InTiPt6 (space group P4/mmm)
functional: DFT-PBEsol
remark: without LO-TO splitting
maximum zone-center phonon frequency (no LO-TO splitting): 241 cm^-1

Ir-Rh compound Ir<sub>3</sub>Rh (space group #221)
functional: DFT-r2SCAN
remark: without LO-TO splitting
maximum zone-center phonon frequency (no LO-TO splitting): 212 cm^-1

Na<sub>2</sub>CdZn<sub>3</sub>AlGaO<sub>8</sub> (space group #1)
functional: MACE-MPA-0 (machine-learned potential)
remark: without LO-TO splitting
maximum zone-center phonon frequency (no LO-TO splitting): 684 cm^-1

Sr3Fe2O5 (space group Immm), at 2 GPa
functional: DFT-r2SCAN
remark: without LO-TO splitting
maximum zone-center phonon frequency (no LO-TO splitting): 536 cm^-1

Ga5N2As3 (space group I-4m2)
functional: DFT-r2SCAN
remark: without LO-TO splitting
maximum zone-center phonon frequency (no LO-TO splitting): 490 cm^-1

SnSiO4 (space group Cmmm)
functional: DFT (LDA)
remark: without LO-TO splitting
maximum zone-center phonon frequency (no LO-TO splitting): 847 cm^-1

SrCaSb (strontium calcium antimonide) (space group #139), at 6 GPa
functional: LDA+SOC
remark: without LO-TO splitting
maximum zone-center phonon frequency (no LO-TO splitting): 238 cm^-1

Rb<sub>4</sub>NaH<sub>5</sub> (rubidium sodium hydride) (space group #166)
functional: DFT-PBEsol
remark: without LO-TO splitting
maximum zone-center phonon frequency (no LO-TO splitting): 773 cm^-1

ZnMoO4 (space group P2/c)
functional: DFT-PBEsol
remark: without LO-TO splitting
maximum zone-center phonon frequency (no LO-TO splitting): 859 cm^-1
expt.: highest zone-centre phonon 878 cm⁻¹ (powder, FT-Raman)

Ag-Al compound AgAl<sub>4</sub> (space group #166), uniaxial strain ε = -2% along [11-20]
functional: EAM (force field)
remark: without LO-TO splitting
maximum zone-center phonon frequency (no LO-TO splitting): 287 cm^-1

Ta<sub>3</sub>NbCo<sub>4</sub>Ge<sub>4</sub> (tantalum niobium cobalt germanide) (space group #215), uniaxial strain ε = +0.5% along [110]
functional: MACE-MPA-0+D3(BJ) (machine-learned potential)
remark: without LO-TO splitting
maximum zone-center phonon frequency (no LO-TO splitting): 258 cm^-1

In<sub>3</sub>NAs<sub>2</sub> (space group #156)
functional: PET-OMat-S (machine-learned potential)
remark: without LO-TO splitting
maximum zone-center phonon frequency (no LO-TO splitting): 459 cm^-1